rhombohedral Ag6Cu in No. 166; r²SCAN; density of states within about 0.2 eV of the Fermi level: 0.259 states/eV per atom
VPtSe4, W substituting for V in a sheet, 1 in 6; PBEsol (remark: doubtful: the moment doesn't fit the electron count, so bands are partly filled on this k-mesh); net spin moment of the cell: 2.82 μB; largest spin moment on one atom: 0.817 μB
Hf3Zr2C2N3 in I4mm, (110) surface, 6.8 Å film; PBEsol; surface energy: 1.74 J/m²
orthorhombic CaLa2Ni2 in No. 65, (100) facet, 4.1 Å film; LDA; work function: 2.44 eV
rhombohedral Sr4IrO6 in No. 167; r²SCAN; volume: 14.9 Å³ per atom [experimental value: volume 14.79 Å³/atom (diffraction)]
monoclinic Nb4VC5 in No. 12; HSE06 (remark: doubtful: it includes the strain energy of another functional's geometry); formation energy: -0.63 eV per atom
monoclinic Ca2MnSbO6 in No. 11, Pt_{Mn} center, 1 in 4; optB88-vdW (remark: not the ground state); net spin moment of the cell: 13 μB; largest spin moment on one atom: 3.874 μB
orthorhombic Ba2In2O5, Tl_{In} center (4-fold site), 25% Tl; HSE06; lattice constant a: 16.85 Å; lattice constant b: 6.118 Å; lattice constant c: 5.979 Å; mean distance from the doped site to its 4 nearest neighbours: 2.149 Å; change in volume per atom: 0.807 %
tetragonal RuSn2 in No. 140, Fe_{Ru} center, 12.5% Fe; HISS; density of states within about 0.4 eV of the Fermi level: 0.235 states/eV per atom; spin polarisation near the Fermi level: 3.12 %; net spin moment of the cell: 7.201 μB; largest spin moment on one atom: 3.013 μB
trigonal TaMo3S7Te in No. 156, V_{Mo}^× center (site 1 of 3), 36-atom cell; rVV10; density of states within about 0.4 eV of the Fermi level: 0.366 states/eV per atom
trigonal K2PbSnAs2 in No. 156, (11-20) facet, 10.5 Å film; TM; electron affinity: 2.95 eV
tetragonal La2CoZnBi in No. 123; PBEsol; lattice constant a: 5.171 Å; lattice constant c: 4.668 Å
orthorhombic BaPbSn2O6 in No. 25, Ba_{i}^× center, 40-atom cell; r²SCAN; largest shift of a host atom: 0.972 Å
Rb2CrF5 in P4/mmm, neutral Cr vacancy, 32-atom cell; PBEsol+DMFT; largest lasting moment of a d shell in the paramagnet: 2.882 μB; largest instantaneous moment of a d shell: 3.022 μB
Hf2Co6B, (111) film, about 9 Å thick (on the ordered crystal's own axes), with Ni for the outermost Co; PBEsol; work function: 4.84 eV
trigonal In2Ga4As3Sb3 in No. 157; PET-OMat-S+D3(BJ) (machine-learned potential); volume: 27.7 Å³ per atom
rhombohedral BaMgAuAg in No. 160, (11-20) facet, 7.1 Å film; r²SCAN; calculated band gap: 0.00 eV
tetragonal HfNi4Al3 in No. 123, V_{Hf}^× center, 32-atom cell; r²SCAN; density of states within about 0.4 eV of the Fermi level: 0.557 states/eV per atom
MgZn3Te4 in P3m1, (11-20) surface, 8.7 Å film; HSE06; ionization potential: 6.03 eV
trigonal HfNbWC3 in No. 156, (11-20) facet, 9.5 Å film; r2SCAN+D3(BJ); surface energy: 3.46 J/m²
monoclinic SnBiSbTe4 in No. 10, free-standing 2D crystal, 1 layer; r2SCAN+rVV10; mean electron effective mass: 0.12 electron masses
AuIn3 in Pmmn; PET-OMat-S (machine-learned potential) (remark: doubtful: it relaxed to a cell whose proportions differ from the given one's by over 8%); shear modulus (Hill average): 7.42 GPa; Young's modulus (Hill average): 20.89 GPa; Poisson's ratio (Hill average): 0.408; longitudinal speed of sound in a polycrystal: 2.307 km/s; transverse speed of sound in a polycrystal: 0.909 km/s; elastic Debye temperature: 104.8 K
cubic HfNiGe in No. 216, (110) facet, 12.3 Å film; r2SCAN+rVV10; electron affinity: 4.09 eV
Ga3Al5As8 in Pm; r²SCAN; lattice constant a: 8.030 Å; lattice constant b: 4.015 Å; lattice constant c: 11.33 Å
U2W in I4/mmm; PBEsol; formation energy: 0.23 eV per atom
L12 TiAl3, Hg_{Al} center, 1 in 24; TM (remark: doubtful: it includes the strain energy of another functional's geometry); substitution energy: 0.45 eV
rhombohedral TiTa2NbMo4 in No. 166, (11-20) facet, 9.0 Å film; r2SCAN+SOC; density of states within about 0.2 eV of the Fermi level: 0.913 states/eV per atom
rhombohedral BiInF6 in No. 148, V_{In}^× center, 32-atom cell; LDA; calculated widest gap near the Fermi level: 2.880 eV; calculated gap between filled and empty levels: 0.153 eV
monoclinic CaLaPdCu in No. 6; MS0; calculated band gap: 0.00 eV
rhombohedral CoSi in No. 166; PET-OMat-S (machine-learned potential); longitudinal speed of sound in a polycrystal: 6.113 km/s; transverse speed of sound in a polycrystal: 2.353 km/s; elastic Debye temperature: 359.4 K [experimental value: CoSi (B20, P213): Debye temperature 625 K (from elastic constants)]
Ag2AlTeSe4 in P1; r²SCAN; density of states within about 0.4 eV of the Fermi level: 0.351 states/eV per atom
Ag3Zn3Ga2 in C2/m; PET-OMAD-S (machine-learned potential) (remark: doubtful: it relaxed to a cell whose proportions differ from the given one's by over 8%); volume: 15.8 Å³ per atom